Simulation summary

Compound; Space group; System; Method; Remark; Result; measured
Hf2TiGeC4; P3m1; at the lattice parameters of Hf2TiSiC4; PBEsol; -; computed smallest direct gap 0.989 eV; -
InAl2GaAs2Sb2; Pm; -0.75% equibiaxial strain in (010); HSE06; -; "computed smallest direct gap 0.763 eV; E(ε) − E(0) 1.223 meV atom⁻¹; mean in-plane stress σ∥ (positive = tensile) -0.959 GPa"; -
Mg2AsSbO6; R-3; -; DSH; -; computed smallest direct gap 3.877 eV; -
ScZnAlO4; Imma; at the lattice parameters of ScZnGaO4; DD-PBE0; -; computed smallest direct gap 5.886 eV; -
TlInCd2F4Cl2; I4mm; under 2 GPa; HSE06; -; computed smallest direct gap 3.321 eV; -
Mg2Cd2ZnSe5; Imm2; -; LDA+U; -; computed smallest direct gap 1.133 eV; -
Sr2PdH4; I4/mmm; at the lattice parameters of Ca2PdH4; TASK; -; computed smallest direct gap 1.936 eV; -
thortveitite-type magnesium pyrophosphate; -; -; HSE06; -; computed smallest direct gap 7.762 eV; -
silver aluminium sulfide (AgAlS2); P3m1; -1.5% equibiaxial strain in (0001); r2SCAN; -; computed smallest direct gap 2.258 eV; unstrained AgAlS2 (I-42d): band gap 3.19 eV (single crystal, 300 K, thermoreflectance)
ordered HfS1.5Se0.5; Pm; -; r2SCAN; -; computed smallest direct gap 1.347 eV; -
Cu2Ga2Se3Te; C2; -; r2SCAN0; -; computed smallest direct gap 2.180 eV; -
KN3; R-3m; -; LDA; -; computed smallest direct gap 4.275 eV; -
Li2AlO2F; P-3m1; -; r2SCAN; -; computed smallest direct gap 7.914 eV; -
In7PAs6; R3m; under 6 GPa; PBEsol; doubtful: the gap is so narrow that the bands may be crossed or inverted; computed smallest direct gap 0.140 eV; -
CaF2; Fm-3m; -1% uniaxial strain along [110]; WC; -; computed smallest direct gap 7.536 eV; unstrained CaF2 (fluorite, Fm-3m): smallest direct gap 11.7 eV (single crystal, Γ15-Γ1 interband transition, above exciton peak, reflection spectra)
In2GaAl2N5; R3m; -; DSH; -; computed smallest direct gap 2.272 eV; -
Sr2InTaO6; C2/m; -; HSE06; -; computed smallest direct gap 5.672 eV; Sr2InTaO6 (P21/c): band gap 3.84 eV (powder, diffuse reflectance)
β-NbNO; -; +1% equibiaxial strain in (010); AM05; -; computed smallest direct gap 1.856 eV; NbNO (P21/c): band gap 2.1 eV (film)
stannite Cu2CdSiTe4; -; -3% strain applied along the [100] axis; PBEsol; -; computed smallest direct gap 0.347 eV; -
barium carbonate (BaCO3); Imm2; -; vdW-DF-C09; -; computed smallest direct gap 4.445 eV; -
chalcopyrite copper indium sulfide; I-42d; -2% equibiaxial strain in (100); r2SCAN+D4; -; computed smallest direct gap 0.393 eV; unstrained CuInS2 (chalcopyrite, I-42d): band gap 1.5 eV
AlBN2; P3m1; under 2.5 GPa; HSE06; -; computed smallest direct gap 6.676 eV; -
SrPtH2; R-3m; at the lattice parameters of BaPtH2; DSH; -; computed smallest direct gap 2.596 eV; -
ScBrI2; Cm; -; HSE06+D3; -; computed smallest direct gap 3.636 eV; -
4H-silicon carbide; P63mc; +0.5% equibiaxial strain in (10-10); HSE06; -; computed smallest direct gap 4.374 eV; unstrained SiC (3C, F-43m): smallest direct gap 6.0 eV (298 K)
RbAlTe2; I4/mcm; at the lattice parameters of KAlTe2; WC; -; computed smallest direct gap 1.906 eV; -
Ga3AsSb2; P3m1; under 4 GPa; HISS+SOC; doubtful; computed smallest direct gap 0.285 eV; -
Ba2ZrTiO6; Fm-3m; +1.5% uniaxial deformation along [111], cell otherwise fixed; optB88-vdW; -; computed smallest direct gap 2.182 eV; -
Pb6S2Se3Te; P2/m; -; HSE06; -; computed smallest direct gap 0.770 eV; -
Ba2MgSeO6; Fm-3m; at the lattice parameters of Ba2MgTeO6; HSE06; -; computed smallest direct gap 2.414 eV; -
In3Ga2AlSb6; P3m1; -; HSE06; -; computed smallest direct gap 0.266 eV; -
K4Pt2S2TeSe; Cm; -; r2SCAN; -; computed smallest direct gap 1.698 eV; -